First-principles data

crystal & symmetry & case & experiment & method & remark & result \\
\hline
monoclinic SiCO$_4$ & #5 & - & - & PBE & - & mean atomic volume 13.2 Å³/atom \\
orthorhombic LiBiTi$_2$O$_6$ & #25 & +2.4% strain along [100], no Poisson relaxation & - & rSCAN & - & calculated bandgap energy 3.09 eV \\
hexagonal Li$_4$SrCS & #187 & - & - & PBE+D3(BJ) & doubtful: it includes the strain energy of another functional's geometry & E$_f$ -0.22 eV per atom \\
WO3 & Pm-3m & +2.4% uniaxial strain along [111], other dimensions held & - & PBE & without LO-TO splitting & highest phonon wavenumber at q = 0 (without LO–TO splitting) 541 cm⁻¹ \\
2H-ZnS & - & - & band gap = 3.91 eV (2H, 2 K, gap at Gamma) & HSE06@PBE & - & calculated smallest valence-to-conduction band gap at the same k-point 3.229 eV \\
trigonal Sb$_4$GaAlAs$_6$ & #156 & - & - & PBEsol & - & E$_f$ 0.06 eV per atom \\
rock-salt VC & #225 & (001)-plane biaxial strain: +2% & unstrained VC (Fm-3m): volume = 9.14 Å³/atom (diffraction) & SCAN & - & mean atomic volume 9.2 Å³/atom \\
tetragonal Pb$_4$SnSeTe$_4$ & #99 & - & - & rev-vdW-DF2 & - & lattice parameter a 3.910 Å; length of lattice vector c 20.17 Å; density ρ 8.277 g cm⁻³; average nearest-neighbor distance 3.211 Å \\
monoclinic Mg$_2$Te$_3$O$_8$ & #15 & - & a = 12.603, b = 5.225, c = 11.633 Å (single crystal, single-crystal X-ray diffraction, on the paper's own axes) & PBEsol & - & density ρ 4.958 g cm⁻³; average nearest-neighbor distance 1.935 Å; lattice parameter a 12.56 Å; unit-cell edge length b 5.233 Å; length of lattice vector c 11.52 Å; lattice angle β of the conventional cell 98.40 degrees \\
Cd2SSe & P3m1 & P3m1 order with 25% unlike pairs & - & vdW-DF-C09 & - & calculated bandgap energy 0.79 eV \\
monoclinic In$_8$Te$_2$Se$_5$S & #6 & - & - & HSE06 & - & calculated smallest valence-to-conduction band gap at the same k-point 0.988 eV \\
hexagonal PtVSi & #194 & (0001)-plane biaxial strain: -0.75% & - & PBEsol & - & out-of-plane strain normal to (0001) 0.747 % \\